Simulation summary

r2SCAN+rVV10 gives Ag2CdSiTe4 in I-42m a ΔEf of -0.18 eV per atom. r2SCAN+rVV10 gives I8In2Sr in C2/m (remark: the crystal is unstable) an energy required to liberate iodine as a solid of 0.57 eV per I atom. DFT (r2SCAN) gives FeMnSi2(20-1) surface in P21 a work function Φ of 4.72 eV. DFT (r2SCAN) gives CrRh3 in Pm-3m a shear modulus of 142 GPa and a Young's modulus of 357 GPa. DFT (r2SCAN) gives Ca3N2 in Ia-3 a mass per unit volume of 2.66 g/cc, a decomposition energy ΔEd (compound minus competing phases) of -63 meV atom⁻¹ and a cohesive energy per atom of 4.12 eV per atom. Experimentally, it has a density of 2.63 g/cm³ (cubic, X-ray). DFT (r2SCAN) predicts that Hf2MnSi2 in C2/m has a compression modulus of 140 GPa. hybrid DFT (HSE06) predicts that NbO5V in Pnma has a calculated direct gap Eg^dir of 3.31 eV and a bandgap calculated with spin–orbit coupling (SOC) of 3.26 eV. DFT (r2SCAN) gives CuGaTe4Zn2 in I-4 a compression modulus of 52 GPa. r2SCAN+U predicts that B2F8Mn in Pnma has a volume of 11.5 Å³ per atom. In the lab, it shows a volume of 11.58 Å³/atom (diffraction). r2SCAN+U gives Na3Fe(BO3)2 in P21/c a ΔEf of -2.25 eV per atom. r2SCAN, on the structure from r2SCAN, of the electrons alone, at long wavelengths gives OTeTh in P4/nmm a r2SCAN refractive index of 2.857 and a birefringence Δn (r2SCAN) of 0.417. DFT (r2SCAN) gives MoZnAl2 in I4/mmm a net spin moment of 0.00 μ_B/atom. DFT (r2SCAN) predicts that MnO2Sr in P2/c has a ΔEf of -2.35 eV per atom. an optimally tuned hybrid with spin-orbit coupling predicts that BaMg2Sb2 in P-3m1 has a calculated band gap of 1.37 eV. G₀W₀@r2SCAN predicts that Ga2Si2O7 in P21/c has a calculated smallest vertical QP gap minus fundamental QP gap (G₀W₀ without e–h interaction) of 0.10 eV. DFT (r2SCAN) predicts that Mo5Nb(011) surface in Cmmm has a surface energy per unit area of 3.19 J m⁻². DFT (r2SCAN) predicts that CoIrO4 in Cmmm has a ΔEf of -1.06 eV per atom. r2SCAN+rVV10 gives SbSc5Se4 in R-3m a shear modulus of 50 GPa and a Young's modulus of 126 GPa. DFT (r2SCAN) gives BiZr3 in P63/mmc (no spin) a mass per unit volume of 8.72 g/cc, a cohesive energy per atom of 5.06 eV per atom and a D(EF) of 1.28 per eV per atom. r2SCAN+rVV10 gives Ba3Bi2O8 in R-3m a net spin moment of 0.00 μ_B/atom. G0W0 with the Bethe-Salpeter equation (from r2SCAN) predicts that BiNa3O4 in P2/c (remark: estimated for the indirect exciton, with the direct one at 2.68 eV) has a calculated Eg^opt (G0W0+BSE) of 2.59 eV. Experimentally, it has a band gap of 2.61 eV (monoclinic, powder). r2SCAN+U gives Ca4Fe9O17 in P1 (remark: the magnetic order is undecided) a max. atomic moment of 3.98 μ_B, a Js of 0.00 T and a magnetic energy difference ΔE = E_other − EFM (lowest-energy other order) of -96 meV per magnetic atom. r2SCAN+rVV10 gives Zn4BeS5 in I-4 a shear modulus of 41 GPa and a Young's modulus of 105 GPa. DFT (r2SCAN) gives Mo2O6Sc in P42/mnm a mass per unit volume of 5.34 g/cc, a decomposition energy ΔEd (compound minus competing phases) of 60 meV atom⁻¹, a cohesive energy per atom of 6.14 eV per atom and a D(EF) of 0.16 per eV per atom.